With r2SCAN meta-GGA, we obtain for Th3P4-type U3As4 (space group I-43d) a largest site-resolved magnetic moment of 2.03 Bohr magnetons, a spontaneous magnetization of 0.44 T, an unsigned degree of spin polarisation at EF of 100 % and an energy change from FM to the most stable non-FM ordering of 27 meV per magnetic atom. In experiments on it, the ordered moment is 1.85 μB (single crystal, for U, 4 K, magnetisation along the [111] easy axis) and the net moment is 0.793 μB/atom (at 4 K, from the magnetisation, on a single crystal). Calculations on Zr3NiPd2Al3 (space group No. 189) with r2SCAN meta-GGA yield a net spin moment of 0.00 μB per atom. With r2SCANh, we obtain for Ba2RuH4 (space group No. 136) a V/N of 17.4 A^3/atom. Calculations on FeMoBr2Cl4 (space group C2/c) with r2SCAN+U+rVV10 yield a net spin moment of 0.00 μB per atom. With r2SCAN meta-GGA, we obtain for MgPd3H (space group No. 221) a density ρ of 9.01 g/cc, a cohesive energy Ec of 3.72 eV atom⁻¹ and a total density of states (TDOS) at EF of 0.65 per eV per atom. Calculations on PdSbO4 (space group Cmmm) with r2SCAN meta-GGA yield a shear modulus μ of 61 GPa and an E-modulus of 166 GPa. With r2SCAN+rVV10, we obtain for Bi2HgTe4 (space group No. 164) a density ρ of 7.85 g/cc, an energy relative to competing phases of 30 meV/atom and a cohesive energy Ec of 2.47 eV atom⁻¹. Calculations on Li2Ba2LaN3 (space group No. 156) with rev-vdW-DF2 yield a V/N of 20.0 A^3/atom. With HSE06 hybrid DFT, we obtain for KSnBr5 (space group No. 155) a calculated band-gap energy of 2.97 eV. With r2SCAN+rVV10, we obtain for Ti3TaC3Cl2 (space group No. 156) a V/N of 13.2 A^3/atom. Calculations on Ba4S3 (space group No. 221) with r2SCAN meta-GGA yield a formation enthalpy of -2.04 eV atom⁻¹. Calculations on AgMn2Se3 (space group No. 36) with r2SCAN+rVV10 yield a largest site-resolved magnetic moment of 4.12 Bohr magnetons, a spontaneous magnetization of 0.71 T, an unsigned degree of spin polarisation at EF of 100 % and an energy change from FM to the most stable non-FM ordering of 33 meV per magnetic atom.